Calculated properties

PET-OMat-S (machine-learned potential) predicts that CoZnO2 in P3m1 (-2.4% biaxial strain in the (0001) plane) has a volume of 12 Å³/atom.
EAM (force field) predicts that Fe13Co3 in P4/mmm (-1.5% biaxial strain in the (001) plane) has a volume of 11 Å³/atom.
Experimentally, TiAl2 (Cmmm) has a volume of 16.09 Å³/atom (diffraction). DFT-PBEsol gives orthorhombic TiAl2 in Cmmm, No. 65 a volume of 16 Å³/atom.
PET-OMAD-S (machine-learned potential) predicts that tetragonal YScAl2N4 in P4/mmm, No. 123 has a volume of 11 Å³/atom.
PET-OMat-S (machine-learned potential) gives cubic VCo2Pb in Fm-3m, No. 225 a volume of 14 Å³/atom.
PET-OMat-S+D3(BJ) (machine-learned potential) predicts that tetragonal Na4BaN2 in I41/amd, No. 141 has a volume of 21 Å³/atom.
DFT-PBEsol gives monoclinic VCrB7C in Pm, No. 6 a volume of 7 Å³/atom.
DFT-PBE gives BaPbTi2O6 in Cm a volume of 13 Å³/atom.
DFT-PBE gives MgZn3O4 in Cm (+1.5% biaxial strain in the (001) plane) a volume of 12 Å³/atom.
DFT-PBEsol gives trigonal Li3Cu3PAs in P3m1, No. 156 (uniaxially strained by +2% along [1-100]) a volume of 13 Å³/atom.
DFT-PBE predicts that CoNi2Cu in P-6m2 has a volume of 11 Å³/atom.
DFT-PBE gives rhombohedral CdZnSeTe in R3m, No. 160 a volume of 30 Å³/atom.
SevenNet-l3i5 (machine-learned potential) gives orthorhombic Zr3SiO8 in Amm2, No. 38 a volume of 11 Å³/atom.
MACE-MPA-0 (machine-learned potential) gives hexagonal LiLa2ZnTl2 in P-6m2, No. 187 a volume of 26 Å³/atom.
GFN1-xTB (tight binding) gives orthorhombic ordered Si0.5Sn0.5 in Pmma, No. 51 (uniaxially strained by -1% along [010]) a volume of 27 Å³/atom.
PET-OMat-S (machine-learned potential) gives rhombohedral RuCo3GeSi3 in R3, No. 146 a volume of 12 Å³/atom.
DFT-PBE predicts that monoclinic In4NPAs2 in Cm, No. 8 (ε_biax = +1% in the (001) plane) has a volume of 25 Å³/atom.
MACE-MPA-0 (machine-learned potential) gives trigonal CdMn2Te3 in P3m1, No. 156 a volume of 26 Å³/atom.
DFT-PBEsol predicts that orthorhombic BaCd2S3 in Cmmm, No. 65 has a volume of 27 Å³/atom.
PET-MAD-S 1.6 (machine-learned potential) predicts that trigonal ordered In0.5Ga0.5N in P3m1, No. 156 (P = 8 GPa) has a volume of 13 Å³/atom.
DFT-PBEsol predicts that In4Al2NSb5 in P3m1 has a volume of 30 Å³/atom.
Stillinger-Weber (force field) gives monoclinic Cd3SSeTe in Cm, No. 8 a volume of 29 Å³/atom.
DFT-r2SCAN predicts that monoclinic ScLuAl2O6 in P21/c, No. 14 has a volume of 11 Å³/atom.
PBEsol+D3(BJ) predicts that cubic perovskite BiAlO3 in Pm-3m (at 6 GPa) has a volume of 10 Å³/atom.
DFT-PBEsol gives trigonal LaAlP2 in P3m1, No. 156 a volume of 27 Å³/atom.
DFT-PBE predicts that tetragonal PbRuO2Se in P4/mmm, No. 123 (P = 15 GPa) has a volume of 15 Å³/atom.
PET-OMat-S (machine-learned potential) gives In3PAsSb in Imm2 a volume of 31 Å³/atom.
DFT-PBEsol predicts that tetragonal ordered W0.5Mo0.5O3 in P4/nmm, No. 129 (ordered P4/nmm structure with 100% unlike-atom pairs) has a volume of 14 Å³/atom.
PBE+D3(BJ) predicts that rhombohedral ordered GaTe0.5Se0.5 in R3m, No. 160 (P = 2 GPa) has a volume of 26 Å³/atom.
DFT (LDA) gives Cd4SeTe3 in Cm a volume of 32 Å³/atom.
DFT-PBE gives tetragonal PbVO2S in P4/mmm, No. 123 (P = 3 GPa) a volume of 15 Å³/atom.
PET-OMat-S (machine-learned potential) gives Ga6Al2N7P in Cm a volume of 12 Å³/atom.